First-principles data

When TiO2 (P42/mnm) is measured, a = 4.594, c = 2.962 Å (rutile) and the density is 4.17 g/cm³ (rutile).
Q: What does DFT-r2SCAN give for rutile TiO2?
A: The lattice parameter a is 4.602 Å, the c is 2.961 Å, the crystal density is 4.230 g cm⁻³, the ⟨dNN⟩ is 1.952 Å and the closest atom–atom distance is 1.952 Å.

Q: What does DFT-PBE give for Sc2In3GaN6 (P4mm)?
A: The lattice parameter a is 3.244 Å and the c is 13.73 Å.

Q: What does DFT-r2SCAN give for the (11-20) surface of Pb3C2Ge (P3m1) (6.0 Å thick layer) (remark: doubtful: it includes the strain energy of another functional's geometry)?
A: The surface energy is -0.16 J m⁻².

Task: estimate the revTPSS result for the (11-20) surface of LiCoO2 (P6_3mc) (5.7 Å thick layer).
Answer: EA 4.50 eV

Measurements on undoped NaNbO3 (Pbcm) find a band gap of 3.4 eV (approximate typical value).
Task: estimate the DFT-PBE result for a neutral sodium-site vacancy (VNa) in ilmenite-type NaNbO3 (40 atoms per supercell).
Answer: computed maximum bandgap in the neighbourhood of the Fermi energy 4.067 eV and computed energy separation between the highest filled and lowest empty states 0.000 eV

Q: What does r2SCAN+SOC give for arsenic-site silicon (SiAs) (site 2 of 3) in Ga5AlP3As3 (Pm) (1 in every 6 substituted)?
A: The computed maximum bandgap in the neighbourhood of the Fermi energy is 1.216 eV and the computed energy separation between the highest filled and lowest empty states is 0.000 eV.

Task: estimate the DFT (LDA) result for Si substituting for Ga in GaAl3N4 (P3m1) (1 in 4) (remark: doubtful: it includes the strain energy of another functional's geometry).
Answer: substitution energy E_sub 0.81 eV

Q: What does DFT-PBEsol give for the (111) surface of Nb (6.7 Å thick layer)?
A: The ⟨dNN⟩ is 2.655 Å, the film thickness (nucleus to nucleus) is 4.996 Å and the closest atom–atom distance is 2.498 Å.

In the lab, SiO2 (P3221) shows a formation enthalpy of -910.7 kJ/mol (c II, 298.15 K, crystalline form stable below 848 K).
Task: estimate the DFT-PBE result for α-quartz SiO2 (remark: doubtful: it includes the strain energy of another functional's geometry).
Answer: formation energy from the elements -2.68 eV per atom

Task: estimate the DFT-PBEsol result for Cd2Hg3SeTe4 (Imm2) (remark: without LO-TO splitting).
Answer: highest optical phonon frequency at Γ 165 cm^-1

Task: estimate the PBE+D3(BJ) result for a 2D sheet of LaYTe6 (Amm2) (1 monolayer).
Answer: formation energy from the elements -0.97 eV per atom

Q: What does PBE+D3(BJ) give for bromine-site tellurium (TeBr) in Al2Se2ClBr (Pmm2) (ε_biaxial = -1.2%, strain plane (001) in the ordered-cell basis, doping level 1/4)?
A: The substitution energy E_sub is 2.48 eV.

Task: estimate the PET-OMat-S (machine-learned potential) result for a neutral aluminum-site vacancy (VAl) (site 2 of 2) in InGaAlP3 (P3m1) (36-atom simulation cell, with respect to the elemental phases).
Answer: formation energy 4.76 eV

Experiment gives bulk NaBr (Fm-3m) a band gap of 7.1 eV.
Task: estimate the DFT-PBE result for the (001) surface of rock salt NaBr (12.1 Å thick layer).
Answer: computed direct band gap 4.185 eV

Task: estimate the DFT-PBE result for the (100) surface of D022-TiGa3 (I4/mmm) (9.5 Å thick layer).
Answer: surface energy 1.42 J m⁻²

Q: What does DFT-PBE give for gallium-site cadmium (CdGa) (site 1 of 3) in Ga3Al2As4Sb (Cm) (1 in every 9 substituted)?
A: The lattice parameter a is 7.158 Å, the cell length b is 4.137 Å, the c is 17.11 Å, the ⟨d⟩ from the doped site to its 4 NNs is 2.627 Å and the relative variation of the volume per atom is 0.627 %.